DFT results

A (110) slab of WMo2Co2 [No. 107] (10.9 Å thick layer) was studied in GGA-PBEsol (remark: doubtful), where its theoretical band-gap energy equals 0.00 eV.
Within B3LYP, Ga2PAs [No. 26] is found to have a theoretical band-gap energy of 2.17 eV. When Ga2PAs (alloy, F-43m) is measured, the band gap is 2.0 eV (300 K).